Computed values

When K3IO in No. 221 is calculated with DFT (LDA), the calculated minimum direct band gap is 0.999 eV. When AlBN2 in P-4m2 (+2% biaxial strain in the (110) plane) is calculated with HSE06@PBE, the calculated minimum direct band gap is 4.447 eV. When wurtzite ZnSe is calculated with DFT-r2SCAN, the calculated minimum direct band gap is 1.919 eV. As measured, it has a band gap of 2.8 eV (wurtzite, 300 K, direct). When rocksalt LaP is calculated with SCAN (remark: doubtful: the gap is so narrow that the bands may be crossed or inverted), the calculated minimum direct band gap is 0.355 eV. We ran PBE+D3(BJ) on GaAlSb2 in P-4m2 and found that its calculated minimum direct band gap is 0.597 eV. We ran HSE06@PBE on C in Fd-3m and found that its calculated minimum direct band gap is 6.951 eV. Measurements on it find a smallest direct gap of 7.3 eV (diamond). We ran HSE06@PBE on chalcopyrite-type LiPN2 ([100] axis strained uniaxially by -1%) and found that its calculated minimum direct band gap is 5.953 eV. We ran PBE+D3(BJ) on rutile SnO2 in P42/mnm (+4.5% biaxial strain in the (001) plane, other dimensions held) and found that its calculated minimum direct band gap is 0.155 eV. Measurements on unstrained SnO2 (rutile, P42/mnm) find a band gap of 3.8 eV (powder, UV-vis-NIR diffuse reflectance). When ZnO in F-43m (-1.2% biaxial strain in the (001) plane) is calculated with GW (G₀W₀@LDA), the calculated minimum direct band gap is 2.146 eV. Experimentally, unstrained ZnO (zinc blende, F-43m) has a band gap of 3.27 eV. We ran DFT-PBEsol on PbTiO3 in No. 99 (under biaxial strain of +1.5% in the (001) plane) and found that its calculated minimum direct band gap is 1.916 eV. When ScInN2 in R3m (at 10 GPa) is calculated with DFT-HSE06, the calculated minimum direct band gap is 2.634 eV. When rocksalt MgS ([110] axis strained uniaxially by -1.5%) is calculated with GW (G₀W₀@PBEsol), the calculated minimum direct band gap is 5.166 eV.